With PET-OMAD-S (machine-learned potential), we obtain for rhombohedral B2NSb (R3m, no. 160) a cell volume per atom of 11.7 Å3/atom.

With hybrid DFT (HSE06), we obtain for trigonal Nb3TaC2Sb2 (P3m1, no. 156) an electronic density of states near the Fermi level (within about 0.2 eV) of 0.388 states/eV per atom.

Calculations on BaMg2AgGe (I4mm) with DFT (r2SCAN) yield an enthalpy of formation of -0.41 eV/atom.

Calculations on trigonal Mn2YbSb2 (P-3m1, no. 164) with MACE-MPA-0 (machine-learned potential) (remark: not the ground state) yield a cell volume per atom of 25.3 Å3/atom. As measured, Mn2YbSb2 (P-3m1) has a volume of 26.35 Å³/atom (diffraction).

With DFT (r2SCAN), we obtain for TiAu4 (I4/m) (+1.5% uniaxial strain along [100], other dimensions held) (remark: without LO-TO splitting) a maximum zone-center phonon frequency (no LO-TO splitting) of 197 cm⁻¹.

Calculations on rhombohedral Al4InP4As (R3m, no. 160) with DFT (PBEsol) yield an enthalpy of formation of -0.46 eV/atom.

Calculations on orthorhombic AlCuSSe (I2_12_12_1, no. 24) with DFT (PBEsol) yield an enthalpy of formation of -0.71 eV/atom.

Calculations on tetragonal Mo2SrSi2C (P4/mmm, no. 123) (shear strain of +3.6% between the [100] and [001] directions) with DFT (PBEsol) (remark: without LO-TO splitting) yield a maximum zone-center phonon frequency (no LO-TO splitting) of 574 cm⁻¹.

Calculations on SrOsRuO6 (P312) with SOGGA11 yield a polycrystalline transverse sound velocity of 2.355 km s⁻¹ and a Debye temperature ΘD from the average sound velocity of 319.7 K.

With PET-OMat-S (machine-learned potential), we obtain for rhombohedral Zn3BeSe4 (R3m, no. 160) a cell volume per atom of 22.1 Å3/atom.

Calculations on hexagonal ScRbO2 (P6_3/mmc, no. 194) (P = 1.5 GPa) with hybrid DFT (HSE06) yield a frequency of the lowest Γ-point optical mode (negative values denote imaginary frequencies) of 69.99 cm⁻¹.

Calculations on cubic SnPd7 (Fm-3m, no. 225) with SOGGA yield a cell volume per atom of 14.9 Å3/atom.